revTPSS gives cubic LaTiO3 a volume of 12.2 Å³ per atom. When LaTiO3 (Pm-3m) is measured, the volume is 12.05 Å³/atom (diffraction).
SCAN+rVV10 predicts that tetragonal CSe2 (P4_2/mnm) has a volume of 30.1 Å³ per atom.
MACE-MPA-0 (machine-learned potential) gives tetragonal MgPd4Ag4 (I4/mmm) (biaxially strained by -3% in the (110) plane) a volume of 16.2 Å³ per atom.
r²SCAN predicts that monoclinic Pt7Ni3 (C2/m) (NSP calculation) has a volume of 14.0 Å³ per atom.
HSE03 predicts that triclinic HfTiZr2O2 (P1) has a volume of 14.8 Å³ per atom.
r²SCAN predicts that tetragonal NaInGeS4 (I-4) has a volume of 26.6 Å³ per atom.
GGA-PBEsol predicts that monoclinic Zn3Sn3Se5Te (C2/m) has a volume of 23.2 Å³ per atom.
PET-OMat-S (machine-learned potential) gives trigonal Ba3SrRh2O9 (P-3m1) a volume of 16.1 Å³ per atom.
GGA-PBEsol predicts that orthorhombic TiWMoCo (Imm2) (under uniaxial strain of -0.5% in the [010] direction) has a volume of 14.2 Å³ per atom.
PET-OMat-S (machine-learned potential) gives tetragonal In2AgSb (P4/mmm) (remark: doubtful: it relaxed to a cell whose proportions differ from the given one's by over 8%) a volume of 25.0 Å³ per atom.
r2SCAN+rVV10 gives trigonal ZnNi2Br6 (P-31m) a volume of 23.9 Å³ per atom.
r²SCAN predicts that MoCu3 (P63/mmc) has a volume of 12.7 Å³ per atom.
SevenNet-l3i5 (machine-learned potential) predicts that rhombohedral Sn2Ge2Si3 (R3m) (biaxially strained by +1.6% in the (0001) plane) has a volume of 25.8 Å³ per atom.
r2SCAN+D3(BJ) predicts that monoclinic C2H6N4Se2 (P2_1/c) (pressure: 1.5 GPa) has a volume of 10.5 Å³ per atom.
r2SCAN+D3(BJ) gives trigonal HfTaSe4 (P-3m1) (biaxially strained by +1% in the (0001) plane) a volume of 23.9 Å³ per atom.
GGA-PBEsol predicts that La2Pt8NiPd (P63/mmc) has a volume of 17.8 Å³ per atom.